Calculated properties

[DFT (PBE)] B2 FeAl: net magnetic moment = 0.35 μB/atom
[WC] Fe2Ni (I4/mmm), at p = 3 GPa: net magnetic moment = 1.84 μB/atom
[DFT (PBE)] Li2CoCl4 (Cmmm), uniaxially strained by +1.5% along [010], zero transverse strain: net magnetic moment = 0.43 μB/atom; vs experiment: unstrained Li2CoCl4 (Cmmm): saturation moment per atom = 0.34 μB (powder, in a saturating field, 2.5 K, SQUID magnetisation at 70 kOe)
[DFT (PBEsol)] Bi2RuFeO6 (R3), (11-20)-plane biaxial strain: -2%: net magnetic moment = 0.39 μB/atom
[r2SCAN meta-GGA] Ba3Co2Si4O14 (C2): net magnetic moment = 0.26 μB/atom
[DFT-LDA] MnCoNi4Al4 (P4mm), +2% biaxial strain in the (001) plane: net magnetic moment = 0.43 μB/atom
[PBE+U] Cu8VO6 (P63cm): net magnetic moment = 0.07 μB/atom
[r2SCAN meta-GGA] La2RuAlO6 (P4/mmm): net magnetic moment = 0.10 μB/atom
[DFT (PBE)] Fe2PtNi9 (P4/mmm), +2% biaxial strain in the (001) plane: net magnetic moment = 0.94 μB/atom
[DFT (PBEsol)] FeGe2 (Fmmm), (001)-plane biaxial strain: +2%: net magnetic moment = 0.00 μB/atom
[DFT (PBE)] bcc Fe: net magnetic moment = 2.23 μB/atom; vs experiment: saturation moment per atom = 2.216 μB (near 0 K)
[DFT (PBE)] FePtNi3 (I4mm), +2% biaxial strain in the (001) plane: net magnetic moment = 0.98 μB/atom
[DFT (PBE)] L11 CoPt, uniaxially strained by -4.5% along [0001], zero transverse strain: net magnetic moment = 1.04 μB/atom; vs experiment: unstrained CoPt (P4/mmm): saturation moment per atom = 1.2 μB (magnetization)
[DFT-LDA] MnFe2Sn (P4/mmm), cell parameters taken from MnFe2Al: net magnetic moment = 0.20 μB/atom; vs experiment: unstrained MnFe2Sn (P63/mmc): saturation moment per atom = 1.468 μB (polycrystal, 10 K)
[DFT (PBE)] ReO3-type TiF3: net magnetic moment = 0.25 μB/atom
[DFT (PBEsol)] CoPd2Ni (P2/m): net magnetic moment = 0.81 μB/atom
[r2SCAN meta-GGA] Ca7FePt2O12 (R32): net magnetic moment = 0.18 μB/atom
[DFT (PBE)] NiPt (R-3m), +2% biaxial strain in the (0001) plane: net magnetic moment = 0.50 μB/atom; vs experiment: unstrained NiPt (disordered, Fm-3m): saturation moment per atom = 0.25 μB (disordered, vibrating sample magnetometer)
[DFT (PBE)] Heusler MnRh2Ge (Fm-3m): net magnetic moment = 1.19 μB/atom; vs experiment: saturation moment per atom = 1.07 μB (L21, spontaneous magnetisation at 4.2 or 5 K)
[r2SCAN meta-GGA] Ba3SrV2O9 (P63/mmc): net magnetic moment = 0.00 μB/atom
[DFT-LDA] Hf2VS6 (C2/m): net magnetic moment = 0.11 μB/atom
[DFT (PBEsol)] Mn2AlGa2 (Cmmm): net magnetic moment = 0.99 μB/atom
[DFT (PBEsol)] FePt (R-3m): net magnetic moment = 1.58 μB/atom; vs experiment: FePt (P4/mmm): net moment = 1.7 μB/atom
[PBE+U] NaNiZrF7 (Cmcm): net magnetic moment = 0.20 μB/atom
[DFT (PBE)] Ni (remark: doubtful): net magnetic moment = 0.00 μB/atom; vs experiment: saturation moment per atom = 0.6 μB (bulk)
[DFT (PBE)] Cu2V2O7 (C2/m), +2.25% shear strain between [100] and [010]: net magnetic moment = 0.00 μB/atom
[DFT (PBE)] Mo4FeCoB4 (P4/m), -1% biaxial strain in the (110) plane: net magnetic moment = 0.20 μB/atom
[DFT (PBE)] MnZn4 (Im-3m), under uniaxial strain of -1% in the [001] direction (remark: not the ground state): net magnetic moment = 0.00 μB/atom
[SCAN] L10 MnPd (P4/mmm), +1.5% shear strain between [100] and [001]: net magnetic moment = 0.00 μB/atom
[SCAN] NiAs-type CrSb (P63/mmc), spins alternating (10-10) planes: net magnetic moment = 0.00 μB/atom
[r2SCAN meta-GGA] layered LiCrO2 (remark: not the ground state): net magnetic moment = 0.75 μB/atom
[r2SCAN meta-GGA] TiRuO4 (P21/c), (010)-plane biaxial strain: +3%: net magnetic moment = 0.33 μB/atom